{"compound": "RhBi2", "space_group": "Pa-3, No. 205", "method": "r2SCAN+rVV10", "magnetization M [Bohr magnetons per atom]": 0.00}
{"compound": "K3Na3Bi7Te14 (0001) surface", "space_group": "P3m1, No. 156", "method": "r2SCAN+rVV10", "surface energy σ [J/m^2]": 0.21}
{"compound": "SrO", "space_group": "P-3m1", "system": "(01-14) surface", "method": "DFT-r2SCAN", "remark": "on (01−14), C next to Sr, H to O", "E_ads(dissociated CH4, adjacent fragments, r2SCAN) [eV]": -0.13}
{"compound": "Ag2ScIn2TaS8 (110) surface", "space_group": "P2221, No. 17", "system": "slab: large", "method": "the study of adsorption in HSE06+D4 (starting from r2SCAN+rVV10's structures)", "CO adsorption energy (HSE06+D4) [eV]": -0.65}
{"compound": "Hf3WC4 (10-14) surface", "space_group": "R-3m, No. 166", "method": "DFT-r2SCAN", "WF [eV]": 3.80}
{"compound": "Ca4Th3Sn2As8", "space_group": "R-3m, No. 166", "method": "r2SCAN+rVV10", "surface energy weighted by Wulff facet area fractions [J/m^2]": 0.58, "percentage area of the main crystallographic form in the equilibrium habit [%]": 57, "flatness of the crystal's equilibrium form": 2.26, "particle elongation (Gibbs–Wulff construction)": 1, "sphericity of the Wulff shape": 0.76, "formation energy of a 5-nanometer particle [eV/atom]": -1.158}
{"compound": "(N2O)(CF4)2(PF5)5", "space_group": "Cm, No. 8", "method": "r2SCAN+rVV10", "rigidity modulus [GPa]": 5, "modulus of elasticity in tension [GPa]": 12}
{"compound": "AuSc18Ga5O36", "space_group": "P-1, No. 2", "method": "DFT-HSE06", "computed band gap [eV]": 3.06}
{"compound": "Al34(NH)4(NH2)N31", "space_group": "Cm", "method": "DFT-HSE06", "computed direct band gap [eV]": 5.08}
{"compound": "Sc2CoGa (001) surface", "space_group": "Amm2, No. 38", "method": "DFT-r2SCAN", "remark": "on the second side of (001), next to Co and Sc", "E_ads(dissociated CH4, adjacent fragments, r2SCAN) [eV]": -1.26}
{"compound": "NaAgAl2O4 (011) surface", "space_group": "Pc, No. 7", "method": "DFT-r2SCAN", "remark": "may be polar", "surface energy σ [J/m^2]": 1.37}
{"compound": "TlMg4In7S16", "space_group": "P2/m, No. 10", "method": "DFT-r2SCAN", "ionisation energy of a hydrogen-like donor [meV]": 15.0, "hydrogenic donor radius [Å]": 35.6, "effective static dielectric constant seen by a point charge": 13.4}
{"compound": "Mg2SnO4", "space_group": "P4122, No. 91", "method": "DFT-r2SCAN", "magnetization M [Bohr magnetons per atom]": 0.00}
{"compound": "AlSi2C2N (010) surface", "space_group": "Cmc21, No. 36", "method": "DFT-r2SCAN", "surface energy σ [J/m^2]": 2.33}
{"compound": "CaMn2O4", "space_group": "Pnma, No. 62", "method": "r2SCAN+U", "atomic volume [Å³/atom]": 10.9, "experiment": "CaMn2O4 (Pbcm): volume 10.64 Å³/atom (2 K, diffraction)"}
{"compound": "Ag2MgSnO4", "space_group": "C2/c, No. 15", "method": "r2SCAN+rVV10", "atomic volume [Å³/atom]": 13.2}
{"compound": "EuCuSnGe24Si32P5", "space_group": "P1, No. 1", "method": "DFT-r2SCAN", "rigidity modulus [GPa]": 55, "modulus of elasticity in tension [GPa]": 134}
{"compound": "MnCr2O6", "space_group": "P42/mnm, No. 136", "method": "DFT-r2SCAN", "magnetization M [Bohr magnetons per atom]": 0.78}
{"compound": "CaGaI3", "space_group": "Pnma, No. 62", "method": "DFT-r2SCAN", "formation enthalpy [eV/atom]": -1.23}
{"compound": "AcWO4Cl (102) surface", "space_group": "P21/c, No. 14", "method": "DFT-r2SCAN", "remark": "perhaps lowered by a distortion", "surface energy σ [J/m^2]": 0.47}
{"compound": "ZnIn10Al8SiP20 (-212) surface", "space_group": "P1, No. 1", "system": "alternate slab termination", "method": "r2SCAN+rVV10", "surface energy σ [J/m^2]": 1.00}
{"compound": "NbW2B", "space_group": "Cmcm", "method": "DFT-PBEsol", "formation enthalpy [eV/atom]": -0.41}
{"compound": "ScMn31Si8B12", "space_group": "Pm, No. 6", "method": "DFT-r2SCAN", "rigidity modulus [GPa]": 116, "modulus of elasticity in tension [GPa]": 279}
{"compound": "Sc5PS4", "space_group": "Immm, No. 71", "method": "DFT-r2SCAN", "atomic volume [Å³/atom]": 17.9}
{"compound": "HfAl4C4", "space_group": "P-3m1", "system": "neutral C vacancy, C-rich", "method": "DFT-r2SCAN", "E_form [eV]": 0.98}
{"compound": "Zr6Nb2O17", "space_group": "C2, No. 5", "method": "DFT-r2SCAN", "magnetization M [Bohr magnetons per atom]": 0.00}
{"compound": "Mg2Zn16P6Se9", "space_group": "F222", "method": "r2SCAN+rVV10", "rigidity modulus [GPa]": 37, "modulus of elasticity in tension [GPa]": 95}
{"compound": "YS2", "space_group": "P21/c, No. 14", "method": "DFT-HSE06", "computed band gap [eV]": 1.13}
{"compound": "Hf2ZnN (010) surface", "space_group": "Cmcm, No. 63", "method": "DFT-r2SCAN", "surface energy σ [J/m^2]": 1.66}
{"compound": "Ca2Au14In5", "space_group": "R3, No. 146", "method": "DFT-r2SCAN", "atomic volume [Å³/atom]": 20.3}
{"compound": "InGa2S4", "space_group": "Imm2, No. 44", "method": "r2SCAN+rVV10", "atomic volume [Å³/atom]": 23.2}
{"compound": "LaRhAl2", "space_group": "Cmcm, No. 63", "method": "DFT-r2SCAN", "formation enthalpy [eV/atom]": -0.84}